Calculated properties

DFT (PBE) gives LiAlCl4 in P-42c (remark: without LO-TO splitting) a top optical phonon of 488 cm-1. As measured, LiAlCl4 (orthorhombic oP12, defect wurtz-stannite type, Pmn21) has a highest zone-centre phonon of 523 cm⁻¹ (powder, FT-Raman).